Simulation summary

compound  space group  system  functional  remark  average volume per atom [Å^3/atom]  expt.
MoMnCu6  P-6m2  -  r2SCAN  not the ground state  13  -
Sn4C2TeSe  P-6m2  P = 9 GPa  HSE06  -  18  -
La2Y2In2O  I4/mmm  -  HISS  -  28  -
SnGe4Se5  Immm  -  PET-OMat-S (machine-learned potential)  -  24  -
Sc3Y2Ga2N7  R3m  +1.2% biaxial strain in the (0001) plane  r2SCAN  -  12  -
PtNb2S4Se2  C2/m  +2.4% biaxial strain in the (010) plane  rVV10  -  22  -
Ti6Ga2S  Fm-3m  -  MACE-MPA-0 (machine-learned potential)  -  17  -
Al3Se3S  R-3m  -  PBEsol  -  20  -
Sn4GeTe5  I4/mmm  -  r2SCAN  -  31  -
Ga2Al2NAs3  P-4m2  ε_biax = +2.25% in the (001) plane  PBEsol  -  20  -
Sr3N2  C2/m  uniaxially strained by +3% along [100]  r2SCAN  -  22  -
GaAlAsSb  P3m1  -  PBEsol  -  26  -
NbW2MoS8  P3m1  +2.4% uniaxial strain along [1-100]  rVV10  -  19  -
MnCo2Zn  Fm-3m  -  r2SCAN  -  12  -
IrCo6Ti5  Cmmm  -  SevenNet-l3i5 (machine-learned potential)  -  13  -
ZrNbVN3  Imm2  -  MACE-MPA-0 (machine-learned potential)  -  11  -
Nb2MoGe2Si4  C2  P = 6 GPa  LAK  -  15  -
alpha-oxygen (O)  -  uniaxially strained by +1% along [010]  BEEF-vdW  -  19  -
Rb2Au2SeS5  C2  -  HSE06  -  31  -
In3NiAl3Ge2  P-62m  -  MACE-MPA-0 (machine-learned potential)  -  19  -
SnPtO4  Cmmm  ε_biax = -0.75% in the (100) plane  SevenNet-l3i5 (machine-learned potential)  -  12  -
C9H7N5  P-1  P = 3 GPa  r²SCAN+D3(BJ)  doubtful: the cell isn't fully relaxed  9  C9H7N5 (P-1) at ambient pressure: volume 10.68 Å³/atom (293 K, diffraction)
WCr2PtC  P4/mmm  ε_biax = -0.5% in the (001) plane  PBEsol  -  12  -
BiSbTe3  R3m  -  PBEsol  doubtful: it relaxed to a cell whose proportions differ from the given one's by over 8%  31  -